Computed values

Compound & Space group & System & Method & Result & expt. \\
\hline
InS & R$\bar{3}$m & - & HSE06+D3 & average volume per atom 27.1 Å³/atom & InS (Pnnm): volume 23.29 Å³/atom (diffraction) \\
AlInTe$_3$(010) surface & Cc & slab thickness = 6.4 Å & HSE06 & IP 5.84 eV & - \\
OPb$_2$Ti$_6$(10$\bar{1}$0) surface & P$\bar{3}$m1 & slab thickness = 5.1 Å & PBEsol & workfunction 4.03 eV & - \\
O$_6$Ta$_2$V(010) surface & C2/m & slab thickness = 3.7 Å & HSE06 & surface formation energy 0.89 J m-2 & - \\
Al$_5$As$_3$GaSb$_3$ & P3m1 & Ge dopant on an As site (next to 1 Al and 3 Ga), on 1 of 12 sublattice sites & LDA & theoretical widest gap in the density of states around E$_F$ 0.216 eV; theoretical HOMO-LUMO gap 0.000 eV & - \\
α-SrSiO3 & C2/c & In substituting for Si (site 1 of 2), 1 in 6 & revTPSS & total magnetization of the cell 0.997 μ_B; largest single-site spin moment (m$_{max}$) 0.156 μ_B & - \\
Ti & Fm$\bar{3}$m & substitutional Ta, on 1 of 27 sublattice sites & r²SCAN & ΔE$_{sub}$ 0.19 eV & - \\
AlGdNi(10$\bar{1}$0) surface & P$\bar{6}$2m & slab thickness = 11.8 Å & HSE06 & net magnetization 2.48 Bohr magnetons per atom & - \\